* CaPb$_2$SnTe$_4$ (P2/m): r2SCAN lattice constant a 7.925 Å, lattice constant b 4.567 Å, lattice constant c 7.929 Å
* SnSi$_4$ (I-4m2): r2SCAN lattice constant a 3.999 Å, lattice constant c 28.48 Å
* AgC4N3 (Ima2), Hg substituting for Ag, 1 in 4: r2SCAN+D3(BJ) lattice constant a 7.827 Å, lattice constant c 6.365 Å, mean distance from the doped site to its 3 nearest neighbours 2.559 Å, change in volume per atom 3.673 %
* β-beryllia, Rh replacing Be, on 1 of 16 sublattice sites: HSE06 lattice constant a 4.692 Å, lattice constant c 2.742 Å, mean distance from the doped site to its 4 nearest neighbours 2.034 Å, change in volume per atom 6.391 %
* MgHgSe$_2$ (Pna2$_1$), Li replacing Mg, on 1 of 8 sublattice sites: r2SCAN lattice constant a 7.440 Å, lattice constant b 8.460 Å, lattice constant c 7.028 Å, mean distance from the doped site to its 4 nearest neighbours 2.527 Å, change in volume per atom -0.747 %
* MgAgCu (P4/nmm): r2SCAN lattice constant a 3.076 Å, lattice constant c 10.02 Å, density 6.856 g/cm³, mean distance to the nearest neighbour 2.681 Å, shortest distance between two atoms 2.476 Å
* Zn$_2$Sn$_2$P$_3$Sb (C2), Li replacing Zn, x_Li = 25%: r2SCAN lattice constant a 13.02 Å, lattice constant b 5.773 Å, lattice constant c 5.806 Å, mean distance from the doped site to its 4 nearest neighbours 2.488 Å, change in volume per atom 0.003 %
* B$_5$N$_2$P$_2$As (I-4m2), Se replacing P, x_Se = 25%: r2SCAN lattice constant a 3.035 Å, lattice constant c 21.37 Å, mean distance from the doped site to its 4 nearest neighbours 2.035 Å, change in volume per atom 2.134 %
* Cu$_3$Sn (P6$_3$/mmc), Ge replacing Sn, on 1 of 6 sublattice sites: r2SCAN lattice constant a 5.479 Å, lattice constant c 4.243 Å, mean distance from the doped site to its 12 nearest neighbours 2.649 Å, change in volume per atom -1.844 %
* ordered In0.25Ga0.25Al0.5N (P-42c), point defect P_N, substituted fraction x = 1/16: r2SCAN lattice constant a 4.637 Å, lattice constant c 9.133 Å, mean distance from the doped site to its 4 nearest neighbours 2.249 Å, change in volume per atom 4.156 %
* NpPd3 (P63/mmc): PBEsol lattice constant a 5.749 Å, lattice constant c 9.446 Å, density 13.67 g/cm³, mean distance to the nearest neighbour 2.836 Å, shortest distance between two atoms 2.776 Å; vs lab value: a = 5.767, c = 9.544 Å
* CaPdAu (C2/m): r2SCAN lattice constant a 9.553 Å, lattice constant b 5.529 Å, lattice constant c 5.547 Å